DFT results

## Pb2CdSn3S6 [C2/m, #12]
HSEsol results
computed lowest direct band-gap energy E_dir: 0.714 eV
hole effective mass (harmonic mean over directions): 0.160 m₀

## Co7Al [Fm-3m, #225], uniaxially strained by +0.75% along [001]
PBEsol+SOC results
DOS near EF (about ±0.2 eV): 1.394 states/eV per atom
largest atomic spin magnetic moment: 1.579 μB
maximum absolute local orbital moment: 0.080 μB

## YAg3Ge [P4mm]
r2SCAN+SOC results
average volume per atom: 20.4 Å³ per atom

## Cu2ZnCdV2O8 [C2/m, #12], (001)-plane biaxial strain: +4.5%
r²SCAN results
average volume per atom: 12.2 Å³ per atom

## Sc2YGaN4 [R3m, #160], constrained to the Sc2InGaN4 lattice
GGA-PBEsol results
computed lowest direct band-gap energy E_dir: 1.302 eV

## Y3N2 [P-3m1, #164]
GGA-PBEsol results
computed VBM–CBM gap: 0.00 eV

## antiperovskite Mg3NBi, pressurized to 10 GPa
GLLB-SC results
computed VBM–CBM gap: 2.11 eV

## ReInAl2 [I4/mmm, #139], constrained to the MnInAl2 lattice
LDA results
DOS near EF (about ±0.2 eV): 0.622 states/eV per atom
average band velocity magnitude at EF: 3.407 10⁵ m/s

## Sc2Pd2PBiO2 [P4mm, #99]
HSE results
E_f: -1.79 eV atom⁻¹

## La2SeSPo [Cm, #8]
GGA-PBEsol results
average volume per atom: 31.2 Å³ per atom

## orthorhombic V2O5 [Pmmn, #59], (001)-plane biaxial strain: -0.5%
HSE results
computed lowest direct band-gap energy E_dir: 3.788 eV
experimental value: unstrained V2O5 (Pmmn): smallest direct gap = 2.3 eV (powder, diffuse reflectance)

## Cd4Hg3S6Se [R3m]
r²SCAN results
frequency of the lowest Γ-point optical mode (negative values denote imaginary frequencies): 14.85 1/cm

## W2V2CN3 [Cmmm, #65]
r2SCAN+rVV10 results
computed VBM–CBM gap: 0.00 eV

## LiNi2Sb [Fm-3m, #225]
GGA-PBEsol results
remark: without LO-TO splitting
highest-frequency Γ mode without LO–TO splitting: 403 1/cm

## CaZrGeO5 [C2/c, #15]
optB86b-vdW results
computed lowest direct band-gap energy E_dir: 3.936 eV

## WZ InAs, uniaxially strained by +1.6% along [0001]
HSE results
average volume per atom: 28.7 Å³ per atom
experimental value: unstrained InAs (F-43m): volume = 27.79 Å³/atom (diffraction)

## Ca4PBr5 [C2/m, #12]
r²SCAN results
average volume per atom: 30.7 Å³ per atom

## CdHgS2 [P3m1, #156], (0001)-plane biaxial strain: +1.2%
GGA-PBEsol results
total energy per atom referenced to zero strain: 1.962 meV atom⁻¹
avg. in-plane stress (+ = tension): 1.140 GPa

## SiGe [P2_1, #4], uniaxially strained by -2% along [100]
PET-MAD-S 1.6 (machine-learned potential) results
total energy per atom referenced to zero strain: 4.028 meV atom⁻¹
uniaxial stress σ (positive in tension): -3.320 GPa

## In2Al3P5 [I-4m2, #119]
PET-OMAD-S (machine-learned potential) results
bulk elastic modulus: 75 GPa

## InGa3P2As2 [R3m], +2.25% shear strain between [0001] and [1-100]
MACE-MPA-0 (machine-learned potential) results
total energy per atom referenced to zero strain: 1.066 meV atom⁻¹
shear stress τ: 0.641 GPa

## MgSc2Pd3 [P4/mmm, #123], pressurized to 10 GPa
AM05 results
average volume per atom: 15.7 Å³ per atom

## TiCu4Al [Cmmm, #65]
MS-PBEl results
DOS near EF (about ±0.2 eV): 0.280 states/eV per atom

## GaAlTe3 [R3c, #161]
rSCAN results
computed VBM–CBM gap: 0.00 eV

## BiSb5O8S [P1, #1]
optPBE-vdW results
remark: doubtful: the cell and its end members may not have kept one structure
ΔE_mix vs. R-3 Bi6O8S and R-3 Sb6O8S: -4.603 meV atom⁻¹

## Ca2AgSb [Fm-3m]
PET-MAD-S 1.6 (machine-learned potential) results
frequency of the lowest Γ-point optical mode (negative values denote imaginary frequencies): 65.58 1/cm

## In2Bi2S5 [P-3m1]
HSE06+D3(BJ) results
average volume per atom: 23.1 Å³ per atom

## SiF4 [I-43m], at 6 GPa
LDA results
computed VBM–CBM gap: 7.60 eV

## Mg2MnI6 [C2/m, #12], constrained to the Mg2CaI6 lattice
HSE results
net magnetic moment μ: 0.56 Bohr magnetons per atom

## Rh5Ni [P4/mmm], -2% uniaxial strain along [001]
AM05 results
average volume per atom: 12.8 Å³ per atom

## Sr6Ag3Al2Sn [C2, #5]
MACE-MPA-0 (machine-learned potential) results
bulk elastic modulus: 24 GPa

## RuCuNiAl3 [P3m1]
LDA results
DOS near EF (about ±0.2 eV): 0.497 states/eV per atom